Computed values

lonsdaleite germanium, biaxial ε∥ = +1.2%, (11-20) plane | AM05 | volume per atom: 23.6 Å^3/atom [observed: unstrained Ge (Fd-3m): volume 22.63 Å³/atom (diffraction)]
InAl2N3 in P3m1, -1.5% uniaxial strain along [0001] | PBEsol+D3(BJ) | volume per atom: 11.9 Å^3/atom
Cd2Hg2ZnSe5 in Cm, +0.75% biaxial strain in the (001) plane | DFT-LDA | volume per atom: 26.8 Å^3/atom
ordered Be2Zn0.5Cd0.5Se3 in P1 | MACE-MPA-0 (machine-learned potential) | volume per atom: 20.2 Å^3/atom